Calculated properties

At the PBE0@PBE level, Li4NCl in R-3m (+1% biaxial strain in the (0001) plane, other dimensions held) shows a calculated band gap of 3.58 eV.
At the TM level, SnS2 in I-42d shows an E_f of -0.44 eV/atom. As measured, SnS2 (P-3m1) has a formation enthalpy of -153.6 kJ/mol (298 K).
At the PBEsol level, ErZnAsO in R-3m, rhombohedral shows a spin polarisation in the vicinity of the Fermi level of -92.91 % and a largest atomic spin magnetic moment of 2.678 μB.
According to mBJ, ScGeIO6 in P312, trigonal has a calculated lowest direct bandgap of 2.582 eV.
At the r²SCAN+rVV10 level, Cd2MnI2Cl4 in C2/m, monoclinic shows a density ρ of 4.323 g/cm^3, an avg. NN distance rNN of 2.646 Å, a lattice constant a of 6.835 Å, a unit-cell parameter b of 11.58 Å, a c-axis lattice parameter of 6.607 Å and an angle β between the conventional lattice vectors a and c of 97.12 degrees.
At the WC level, the Hf-Fe-Co-Pt compound Hf3FeCo2Pt6 in C2/m, monoclinic shows an electronic DOS in a window of about ±0.4 eV centered on the Fermi energy of 0.611 states/eV per atom, a spin polarisation in the vicinity of the Fermi level of -70.51 % and a largest atomic spin magnetic moment of 2.267 μB.
According to PET-OMat-S (machine-learned potential), the Ta-V-Ni compound Ta2V3Ni in R-3m, rhombohedral (remark: without LO-TO splitting) has a highest phonon wavenumber at q = 0 (without LO–TO splitting) of 356 cm-1.
According to PBEsol, Pb2Sn2TeSSe2 in Pm, monoclinic has an E_f of -0.43 eV/atom.
According to revPBE0, stannite-type Cu2CdSnTe4 has a calculated band gap of 1.38 eV.
At the r2SCAN level, vacancy-ordered double perovskite Cs2TiCl6 shows a maximum zone-centre vibrational frequency of the computational cell of 323.8 cm-1.
At the HSE06 level, TiVW in I4mm shows an E_f of 0.04 eV/atom.
At the PBEsol level, PbCd2SeTe2 in Cm, monoclinic shows a conduction-band effective mass of 0.32 m_0.
According to HSE06, Ga3Al2N3As2 in R3m has an E_f of -0.35 eV/atom.
At the PET-OMat-S (machine-learned potential) level, Mg3SnSe4 (magnesium tin selenide) in P4/mmm, tetragonal shows a softest optical mode frequency at q = 0 (negative if unstable) of 48.71 cm-1.
According to HSE06, the W-Co-Pt compound WCoPt in Imm2, orthorhombic (+1% uniaxial strain parallel to [010]) has an electronic DOS in a window of about ±0.2 eV centered on the Fermi energy of 0.453 states/eV per atom, a mean Fermi velocity ⟨vF⟩ of 6.695 10⁵ m/s, a strain-induced change in total energy of 1.054 meV atom⁻¹ and an axial stress under uniaxial loading (tensile positive) of 2.565 GPa.
According to PET-OMAD-S (machine-learned potential), the Zr-Ru-Rh compound Zr2RuRh in Fm-3m, cubic has an E_f of -0.69 eV/atom.
At the r²SCAN0 level, β-Mg2Si (under biaxial strain of +1% in the (111) plane) shows a calculated band gap of 1.30 eV. As measured, unstrained Mg2Si (antifluorite, Fm-3m) has a band gap of 0.78 eV.
According to PBEsol, Zr2GaN (zirconium gallium nitride) in P63/mmc, hexagonal (at the lattice parameters of Ti2GaN) has a basal-plane resistivity due to electron-phonon scattering at 300 K of 18.91 μΩ·cm, a phonon-induced electrical resistivity in the c direction at 300 K of 17.13 μΩ·cm, an electron-phonon coupling constant λ of 0.283 and an electron MFP at 300 K of 10.04 nm.
According to r²SCAN+D3(BJ), argutite (GeO2) (-2% uniaxial strain parallel to [110]) has a static dielectric constant κ of 12.2. Experimentally, unstrained GeO2 (P42/mnm) has a static permittivity of 14.5 (single crystal, in the basal plane, infrared reflectance).
According to PBEsol, NbMo4Si (niobium molybdenum silicide) in Amm2, orthorhombic (+1% uniaxial strain parallel to [001]) has a softest optical mode frequency at q = 0 (negative if unstable) of 97.69 cm-1.
According to PBEsol, the Ca-Y-Al compound Ca3YAl8 in P3m1, trigonal has a bulk resistivity at room temperature of 24.9 μΩ·cm.
At the MACE-MPA-0 (machine-learned potential) level, TiPdNiSi (titanium palladium nickel silicide) in F-43m, cubic shows a softest optical mode frequency at q = 0 (negative if unstable) of 103.0 cm-1.
At the PBEsol level, InAlPAs in Pmm2 (+3% biaxial strain in the (001) plane, other dimensions held) shows a strain-induced change in total energy of 19.64 meV atom⁻¹ and an average in-plane stress (tensile positive) of 4.125 GPa.
At the PBEsol level, BaNbSbO6 in Cm, monoclinic (remark: doubtful) shows an orientationally averaged effective hole mass (harmonic average) of 3.337 m_0.